DFT results

Formula  Symmetry  System  Functional  Remark  Result  experiment
C₁₂H₁₂S₄  No. 14  at 4 GPa  r2SCAN+D3(BJ)  -  lowest zone-center optical phonon frequency (negative if imaginary) 32.94 cm-1  -
sodalite-type Sr₄Al₆O₁₂Te  -  -  mBJ  doubtful  hole conductivity effective mass (directional harmonic mean) 7.180 m_e  -
sulfur (S)  No. 166  -  mBJ  -  calculated bandgap 0.00 eV  S (Fddd): band gap 2.5 eV
Mg5ZrTa3  C2/c  -  r2SCAN+SOC  doubtful: it includes the strain energy of another functional's geometry  energy relative to the ordered Imm2 structure 0.301 meV per atom  -
C₉H₉ClN₂O₂  No. 2  +1.6% (001) biaxial strain  r2SCAN+D3(BJ)  -  lattice parameter a 7.064 angstrom; unit cell dimension b 7.396 angstrom; unit-cell parameter c 9.181 angstrom; mass per unit volume 1.571 g/cm^3; ⟨dNN⟩ 1.197 angstrom; shortest bond length from Cl to its first coordination sphere 1.747 angstrom  C9H9ClN2O2 (P-1): a = 7.162, b = 7.417, c = 9.469 Å (298 K, X-ray diffraction, on the paper's own axes)
Ti2Rh2Co2ZnAl  Imma  -  WC  doubtful: it includes the strain energy of another functional's geometry  energy relative to the ordered P4̄m2 structure -11.78 meV per atom  -
NbV₄Ir  No. 216  -  DFT (r2SCAN)  -  mass per unit volume 9.593 g/cm^3; ⟨dNN⟩ 2.604 angstrom; lattice parameter a 6.969 angstrom; average distance from the Ir site to its 16 nearest neighbors 2.922 angstrom  -
wadsleyite (magnesium orthosilicate)  No. 74  at 20 GPa  hybrid DFT (HSE06)  -  calculated direct band gap 7.339 eV; median optical transition energy E_med 15.63 eV  Mg2SiO4 (forsterite, Pnma) at ambient pressure: band gap 8.8 eV (298 K, approximate value)
SrRuTeO₆  No. 162  -  MACE-MPA-0+D3(BJ) (machine-learned potential)  -  formation energy from the elements -1.64 eV/atom  -
PbGeSeO₆  No. 149  under uniaxial strain of +0.75% in the [0001] direction  DFT (LDA)  -  total energy per atom referenced to zero strain 0.177 meV per atom; uniaxial stress (tension positive) 0.913 GPa  -
Nb4CN3  Cmmm  -  PET-MAD-S 1.6 (machine-learned potential)  -  atomic volume 11.0 Å3/atom  -
BeAg₂SnTe₄  No. 5  -  DFT-PBEsol  -  energy relative to the ordered I4̄2m structure -32.41 meV per atom  -
Co3Pt4Cu5  P3m1  -  HISS  -  calculated bandgap 0.00 eV  -
Fe₃Ag₅CoNi  No. 6  -  DFT-PBEsol  -  electronic DOS in a window of about ±0.2 eV centered on the Fermi energy 0.874 states/eV per atom; near-EF spin polarization -68.12 %; maximum atom-resolved spin moment 2.835 μ_B  -
tungsten carbide (WC)  No. 194  -  hybrid DFT (HSE06)  -  electronic DOS in a window of about ±0.2 eV centered on the Fermi energy 0.209 states/eV per atom; total energy with respect to the WC structure type 263.6 meV per atom  -
Nb6FeBi2  P-62m  -  DFT (LDA)  -  electronic DOS in a window of about ±0.2 eV centered on the Fermi energy 0.817 states/eV per atom  -